α-vanadium pentoxide by HSE06+D3 -> volume 12 A^3/atom [experiment: volume = 12.80 Å³/atom (292 K, diffraction)]
B1 sodium chloride by optB86b-vdW -> volume 22 A^3/atom [experiment: volume = 22.43 Å³/atom (diffraction)]
chalcopyrite LiGaTe2 [I-42d] by BLYP -> volume 33 A^3/atom
PtTe [R-3m, #166] by GGA-PBEsol -> volume 22 A^3/atom [experiment: volume = 22.65 Å³/atom (diffraction)]
beta-HfB2O5 by B3LYP -> volume 9 A^3/atom
Ru2Si3 [Pbcn] by optB86b-vdW -> volume 14 A^3/atom [experiment: volume = 13.45 Å³/atom (diffraction)]
rhombohedral titanium trifluoride by GGA-PBEsol -> volume 15 A^3/atom [experiment: volume = 14.53 Å³/atom (diffraction)]
δ-TaN [Fm-3m] by RPBE -> volume 11 A^3/atom [experiment: TaN (P6/mmm): volume = 11.31 Å³/atom (diffraction)]
NaCl-type strontium telluride by GGA-PBEsol -> volume 36 A^3/atom
tetragonal palladium sulfide by PET-OMATPES (a learned potential that was trained on r²SCAN), at its own relaxed structure and not DFT's -> volume 17 A^3/atom [experiment: volume = 17.08 Å³/atom (diffraction)]
2H-tin disulfide [P-3m1, #164] by DFT-LDA -> volume 22 A^3/atom
Heusler Rh2MnGe [Fm-3m, #225] by BLYP -> volume 15 A^3/atom
C54-titanium disilicide by r²SCANh -> volume 14 A^3/atom [experiment: volume = 14.14 Å³/atom (diffraction)]
Cu4O3 [I41/amd, #141] by LAK -> volume 12 A^3/atom [experiment: volume = 12.09 Å³/atom (diffraction)]
cubic lanthanum oxide by r²SCAN+rVV10 -> volume 18 A^3/atom [experiment: volume = 18.62 Å³/atom (diffraction)]
copper iron selenide [P-42m, #111] by AM05 -> volume 20 A^3/atom [experiment: CuFeSe2 (P-42c): volume = 21.12 Å³/atom (diffraction)]
Sm2Ti2O5S2 [I4/mmm] by r²SCAN+rVV10 -> volume 15 A^3/atom [experiment: volume = 15.22 Å³/atom (diffraction)]
potassium disilicate [Cc, #9] by optB86b-vdW -> volume 15 A^3/atom [experiment: volume = 15.15 Å³/atom (150 K, diffraction)]
HfPtSn [F-43m] by vdW-DF3-opt2 -> volume 21 A^3/atom [experiment: volume = 20.94 Å³/atom (diffraction)]
cerium hexaboride [Pm-3m, #221] by HSE06+D3 -> volume 10 A^3/atom [experiment: volume = 10.14 Å³/atom (298 K, diffraction)]
A15 Ti3Ir by rev-vdW-DF2 -> volume 15 A^3/atom [experiment: volume = 15.64 Å³/atom (diffraction)]
Zn2In2S5 [R3m, #160] by GGA-PBEsol -> volume 22 A^3/atom [experiment: volume = 22.00 Å³/atom (diffraction)]
1T-NiTe2 [P-3m1] by revTPSS -> volume 22 A^3/atom [experiment: volume = 22.94 Å³/atom (diffraction)]
CsCl-type CsBr [Pm-3m] by PBE0 -> volume 41 A^3/atom